Compound & Space group & lab value & Theory & Remark & Formation energy per atom [eV/atom] \\
\hline
IrO$_{8}$Ru$_{3}$ & Cmmm, #65 & - & r²SCAN & - & -1.16 \\
CdMg$_{2}$O$_{8}$Sn$_{5}$ & Pm, #6 & - & r²SCAN & doubtful: it includes the strain energy of another functional's geometry & -1.64 \\
CaO$_{7}$Sr$_{2}$Zr$_{2}$ & I4mm, #107 & - & vdW-DF-cx & doubtful: it includes the strain energy of another functional's geometry & -3.47 \\
F$_{6}$KNaTi & F-43m, #216 & - & rSCAN & doubtful: it includes the strain energy of another functional's geometry & -3.47 \\
Cd$_{3}$Pd$_{3}$Sb$_{2}$ & Pm, #6 & - & LDA & - & -0.24 \\
MgNb2O6 & P21/c & MgNb2O6 (Pbcn): formation enthalpy = -2.966 eV/atom (powder, DSC heat of reaction of MgO with Nb2O5) & SevenNet-0+D3(BJ) (machine-learned potential) & - & -2.66 \\
AuNi$_{2}$Sn & P4$_{2}$/mmc, #131 & - & PBEsol & doubtful: it includes the strain energy of another functional's geometry & -0.09 \\
AlN$_{2}$Ta & P-6, #174 & - & PET-OMat-S (machine-learned potential) & - & -0.80 \\